Computed values

Al8Te2Se3S3 (P3m1) | PBE+D3(BJ) (remark: without LO-TO splitting) | highest-frequency Γ mode without LO–TO splitting 464 cm⁻¹
Hf3W3Sb2 (R32) | PET-MAD-S 1.6 (machine-learned potential) (remark: without LO-TO splitting) | highest-frequency Γ mode without LO–TO splitting 209 cm⁻¹
HfSiO4 (Cmmm) | PBEsol (remark: without LO-TO splitting) | highest-frequency Γ mode without LO–TO splitting 850 cm⁻¹ [experimental value: HfSiO4 (I41/amd): highest zone-centre phonon 1018 cm⁻¹ (Raman spectroscopy)]
α-cristobalite silicon(IV) oxide, strained +1.5% in shear between [110] and [001] | BKS (force field) (remark: without LO-TO splitting) | highest-frequency Γ mode without LO–TO splitting 1236 cm⁻¹ [experimental value: unstrained SiO2 (P41212): highest zone-centre phonon 1196 cm⁻¹ (powder, infrared spectroscopy)]